Simulation summary

DFT-r2SCAN gives fluorite-type AuGa₂ a room-temperature resistivity of 10.2 micro-ohm cm. Measurements on it find a resistivity of 12.9 μΩ cm (293 K, quoted from Jan and Pearson).

DFT-PBEsol predicts that body-centered tetragonal indium (at p = 1 GPa) has a room-temperature resistivity of 6.8 micro-ohm cm. When In (face-centered tetragonal, I4/mmm) at ambient pressure is measured, the resistivity is 8.37 μΩ cm (273 K).